- BaMn$_2$As$_2$ [I4/mmm], biaxial ε$_∥$ = -1%, (001) plane: CHGNet 0.3.0 (machine-learned potential) mean atomic volume 21.4 A^3/atom
- fluorite TiO2 [Fm-3m]: PBE mean atomic volume 9.4 A^3/atom [lab value: TiO2 (P42/mnm): volume 10.41 Å³/atom (diffraction)]
- ordered Ga$_{0.6}$Al$_{0.4}$N [R3m]: PET-OMat-S (machine-learned potential) mean atomic volume 11.3 A^3/atom
- In$_5$GaN$_6$ [P31m]: PET-OMAD-S (machine-learned potential) mean atomic volume 14.8 A^3/atom
- ordered In$_{0.4}$Al$_{0.6}$P$_{0.4}$As$_{0.6}$ [R3m]: PBEsol+D3 mean atomic volume 23.9 A^3/atom
- NaBi2 [Fd-3m]: PBEsol mean atomic volume 33.5 A^3/atom
- AgNbO$_3$ [Fd$\bar{3}$m]: PBE mean atomic volume 14.5 A^3/atom [lab value: AgNbO3 (Pbcm): volume 12.15 Å³/atom (292 K, diffraction)]
- Fe$_{13}$Co$_3$ [P4/mmm]: SevenNet-0 (machine-learned potential) mean atomic volume 11.7 A^3/atom
- NiO [Fm$\bar{3}$m], biaxial ε$_∥$ = +1.6%, (110) plane: MACE-MPA-0 (machine-learned potential) (remark: not the ground state) mean atomic volume 9.8 A^3/atom [lab value: unstrained NiO (Fm-3m): volume 9.08 Å³/atom (diffraction)]
- NaLaZr2O6 [I-42m], -3% biaxial strain in the (001) plane: PBE mean atomic volume 13.3 A^3/atom
- ordered In$_{0.125}$Al$_{0.875}$N [P3m1], biaxial ε$_∥$ = -1%, (10$\bar{1}$0) plane: MACE-MPA-0+D3(BJ) (machine-learned potential) mean atomic volume 10.8 A^3/atom
- ordered Hg$_{0.25}$Zn$_{0.75}$S$_{0.875}$Se$_{0.125}$ [P3m1], biaxial ε$_∥$ = +1%, (11$\bar{2}$0) plane: PBE mean atomic volume 22.4 A^3/atom
- InGaAl2P4 [P3m1]: GFN1-xTB (tight binding) mean atomic volume 22.8 A^3/atom
- ordered Mg$_{0.5}$Zn$_{0.5}$O [R$\bar{3}$m]: LDA mean atomic volume 9.2 A^3/atom
- CdAl$_7$ [P4/mmm]: r2SCAN mean atomic volume 16.8 A^3/atom
- ordered Ti$_2$Mg$_{0.5}$Zn$_{0.5}$S$_4$ [F$\bar{4}$3m]: MACE-MPA-0 (machine-learned potential) mean atomic volume 19.1 A^3/atom